| formula | symmetry | case | method | remark | average volume per atom [Å^3/atom] | experiment |
|---|---|---|---|---|---|---|
| TaNbCN | P-6m2 | superlattice with 4/4 periodicity | PBEsol | - | 11.0 | - |
| CdHg2Zn3Se6 | Cm | - | Stillinger-Weber (force field) | - | 25.2 | - |
| TiNbCuRuAl4 | P-4m2 | superlattice with 2/2 periodicity | PBEsol | - | 14.8 | - |
| Sc2TaNbO8 | Cmmm | 2 + 2 superlattice | r²SCAN | - | 11.9 | - |
| Mg2Zn2S3Te | Pmm2 | - | PBE | - | 23.9 | - |
| Cs2Ta2Se3S3 | P3m1 | 2 + 2 superlattice | PBEsol | - | 28.3 | - |
| Co2Pt2CuNi | Pmm2 | 1 + 1 superlattice | EAM (force field) | - | 12.1 | - |
| Co2Sb2PS | Pm | - | PBEsol | - | 16.2 | - |
| 1T-TiSe2 | P-3m1 | - | PBE+D3(BJ) | - | 20.5 | volume 21.60 Å³/atom (diffraction) |
| In4P2SbAs | P-4m2 | superlattice with 1/1 periodicity | PBEsol+D3 | - | 28.1 | - |
| BiScO3 | R3m | - | PBEsol | - | 14.5 | BiScO3 (C2): volume 13.73 Å³/atom (diffraction) |
| SbAsFeGaO6 | R3 | superlattice with 2/2 periodicity | PBE | not the ground state | 13.6 | - |
| Li4Ag2BiSb | P-4m2 | superlattice with 1/1 periodicity | PET-OMAD-S (machine-learned potential) | - | 18.3 | - |
| Zn2STe | P3m1 | - | PBE | - | 24.6 | - |
| In2IBr | Amm2 | superlattice with 3/3 periodicity | r²SCAN | - | 35.3 | - |
| Cd3HgSeSTe2 | P3m1 | 2 + 2 superlattice | LDA | - | 29.8 | - |
| RbKCl2 | P4/mmm | 3 + 3 superlattice | PET-OMAD-S (machine-learned potential) | - | 27.7 | - |
| ScInAlN3 | P3m1 | - | PBEsol | - | 10.7 | - |
| CoNi2Cu | P3m1 | - | PBEsol | - | 10.6 | - |
| Nb3Sb | Pm-3n | - | PET-OMAD-S (machine-learned potential) | - | 18.0 | volume 18.19 Å³/atom (diffraction) |
| MgZnO2 | P3m1 | 2 + 2 superlattice | PBE | - | 12.3 | - |
| beta-SrSi2 | I41/amd | - | PBEsol | - | 22.2 | volume 22.63 Å³/atom (diffraction) |
| CsSnClBr2 | Pmmm | - | PBEsol | - | 35.5 | - |
| Co2AgZn | C2/m | - | PET-OMat-S (machine-learned potential) | - | 13.4 | - |